Computed values

AlIn$_{2}$Sb$_{3}$ (Imm2) / DFT-PBEsol / theoretical smallest direct gap: 0.206 eV
InAlAsSb (Pmm2), on the lattice of AlInPSb / HSEsol / theoretical smallest direct gap: 0.979 eV
GeSb$_{2}$SeTe$_{3}$, sheet / SCAN / theoretical smallest direct gap: 0.814 eV
rocksalt NaBr, +3% uniaxial strain along [001] / r2SCAN+rVV10 / theoretical smallest direct gap: 4.979 eV; vs expt.: unstrained NaBr (Fm-3m): band gap 7.1 eV
PbB$_{2}$GeO$_{6}$ (R$\bar{3}$) / DFT-r2SCAN / theoretical smallest direct gap: 4.954 eV
ZrTi3O8 (Cm), +3% uniaxial strain along [100] / PW91 / theoretical smallest direct gap: 2.647 eV
hafnium zirconium titanium sulfide HfZrTiS6 (R3, No. 146), on the lattice of HfZrTiSe6 / DFT (LDA) / theoretical smallest direct gap: 0.917 eV
Mo$_{2}$S$_{3}$Te (P3m1) / DFT (LDA) / theoretical smallest direct gap: 1.011 eV
B$_{4}$N$_{3}$As (Pmm2) / PBE+D3(BJ) / theoretical smallest direct gap: 0.459 eV
Hf$_{2}$Li$_{6}$O$_{7}$ (C2/c), +2.4% uniaxial strain along [100] / DFT-PBE / theoretical smallest direct gap: 4.356 eV
LiCl (P63mc) / DFT-r2SCAN / theoretical smallest direct gap: 6.533 eV; vs expt.: LiCl (rock salt, Fm-3m): band gap 9.4 eV (mostly low-temperature values)
AlGa$_{2}$InO$_{6}$ (Cm) / PBE0@PBE / theoretical smallest direct gap: 4.365 eV
NbYO$_{4}$ (P$\bar{4}$m2), at 6 GPa / HSE06@PBE / theoretical smallest direct gap: 4.284 eV; vs expt.: NbYO4 (monoclinic fergusonite, C2/c) at ambient pressure: band gap 4.55 eV (powder, UV-vis diffuse reflectance)
SnTiCaSrO$_{6}$ (Pmmm), at 10 GPa / DFT-HSE06 / theoretical smallest direct gap: 4.840 eV
SiGe$_{3}$ (P$\bar{4}$m2), -3% biaxial strain in the (001) plane / revPBE / theoretical smallest direct gap: 0.793 eV
ZrSiO$_{4}$ (F$\bar{4}$3m) / WC / theoretical smallest direct gap: 5.146 eV